Simulation summary

monoclinic RhLaGe(20-1) surface (P2_1/c, monoclinic) by r²SCAN -> work function 2.92 eV
tetragonal Au2Th3Ba(110) surface (P4/mmm, tetragonal) by r²SCAN -> work function 3.10 eV
orthorhombic AlRu2Th2(013) surface (Immm, orthorhombic) by r²SCAN -> work function 3.28 eV
hexagonal Ga4Nb5(11-22) surface (P6_3/mcm, hexagonal) by r²SCAN -> work function 4.37 eV
TiSi2-type TiGe2(001) surface by r²SCAN -> work function 4.17 eV
FeB-type CuLa(001) surface by r²SCAN -> work function 2.75 eV
Pa3Sc (Pm-3m), (211) surface by PBE -> work function 3.41 eV
tetragonal PtThGe3(110) surface (I4mm, tetragonal) by r2SCAN+rVV10 -> work function 4.31 eV
cubic Pd3Sr(221) surface (Pm-3m, cubic) by PBE -> work function 3.61 eV
tetragonal MgAcSi(103) surface (P4/nmm, tetragonal) by r²SCAN -> work function 2.73 eV
monoclinic FePrSi2(111) surface (P2_1/m, monoclinic) by r²SCAN -> work function 3.77 eV
hexagonal GaAcSi(11-22) surface (P-6m2, hexagonal) by r²SCAN -> work function 3.30 eV
hexagonal GaAcGe(11-22) surface (P-6m2, hexagonal) by r²SCAN -> work function 3.30 eV
cubic Ga2RuLi(111) surface (Fm-3m, cubic) by r2SCAN+rVV10 -> work function 3.70 eV
cubic SnAuSrBa(110) surface (F-43m, cubic) by r²SCAN -> work function 2.79 eV
B2 AuMg(211) surface by r²SCAN -> work function 3.95 eV
Pb (Fm-3m), (001) surface by r²SCAN -> work function 3.92 eV [measured: Pb (Fm-3m): work function 4.25 eV]
Sr2Pd2In (C2/c), (101) surface by r²SCAN -> work function 3.09 eV
orthorhombic IrLa(010) surface (Cmcm, orthorhombic) by PBE -> work function 2.73 eV
Sr3Rh4Pb4 (I4/mmm), (001) surface by PBE -> work function 2.10 eV
tetragonal LiCs4SiO4(110) surface (P-4, tetragonal) by PBE -> work function 1.41 eV
NiAs-type NbS(10-12) surface by PBE -> work function 3.75 eV
monoclinic CuLaC(11-2) surface (C2/m, monoclinic) by r²SCAN -> work function 2.82 eV
orthorhombic AuScY(001) surface (Pnma, orthorhombic) by r²SCAN -> work function 2.82 eV
AuBe2 (Fd-3m), (110) surface by PBE -> work function 4.87 eV
rock-salt LaP(100) surface by r2SCAN+rVV10 -> work function 3.85 eV
Th2Au (I4/mcm), (101) surface by PBE -> work function 3.27 eV
orthorhombic CoWP(012) surface (Pnma, orthorhombic), without spin polarization by r²SCAN -> work function 4.49 eV
Sr2Rh3Ge (R-3m), (0001) surface by r²SCAN -> work function 2.18 eV
Heusler SnNi2Lu(110) surface, without spin polarization by r²SCAN -> work function 3.63 eV
cubic AuBa(211) surface (Pm-3m, cubic) by PBE -> work function 2.42 eV
tetragonal Ir2SrSi2(001) surface (I4/mmm, tetragonal) by r²SCAN -> work function 1.57 eV